Simulation summary

With PBE, we obtain for rhombohedral ferric fluoride (space group R-3c) a largest spin moment on one atom of 4.027 μB. In the lab, FeF3 (R-3c) shows an ordered moment of 4.45 μB (rhombohedral, for Fe, neutron diffraction).
With r2SCAN, we obtain for TlInCr4O9 (space group C2/m) a largest spin moment on one atom of 2.830 μB.
Calculations on ZrFeCsF7 (space group Cmcm) with PBE+U yield a largest spin moment on one atom of 3.800 μB.
With r2SCAN, we obtain for WVO5 (space group Pmn2_1) (spins ferromagnetic) a largest spin moment on one atom of 0.889 μB.
Calculations on BaMn2Bi2 (space group I4/mmm) (+2.4% biaxial strain in the (100) plane) with LDA yield a largest spin moment on one atom of 3.727 μB. Experiment gives unstrained BaMn2Bi2 (ThCr2Si2-type, I4/mmm) an ordered moment of 3.83 μB (single crystal, for Mn, 4 K, single-crystal neutron diffraction).
With PBE, we obtain for GaFeY (space group Pnma) a largest spin moment on one atom of 2.160 μB.
Calculations on MnBi2Se2Te2 (space group R3m) (-1% biaxial strain in the (0001) plane) with rev-vdW-DF2 yield a largest spin moment on one atom of 4.188 μB, an energy relative to the unstrained cell of 1.434 meV/atom and a mean in-plane stress, positive in tension of -0.773 GPa.
Calculations on lithium nickel vanadate (space group Cmcm) (+3.6% shear strain between [010] and [100]) with PBE yield a largest spin moment on one atom of 1.545 μB, an energy relative to the unstrained cell of 2.162 meV/atom and a shear stress of 1.796 GPa.
Calculations on Ni2CoFe2 (space group I4mm) with PBEsol yield a largest spin moment on one atom of 2.545 μB.
Calculations on a sheet of CoC2N2S2 (+3% biaxial strain in its plane) with rSCAN yield a largest spin moment on one atom of 0.861 μB.
With r2SCAN, we obtain for MnTl3Na2F9 (space group Pmc2_1) a largest spin moment on one atom of 2.820 μB.
With PBE, we obtain for SbFeNi2O6 (space group R3) (-2% biaxial strain in the (0001) plane) a largest spin moment on one atom of 1.501 μB and a mean in-plane stress, positive in tension of -6.450 GPa.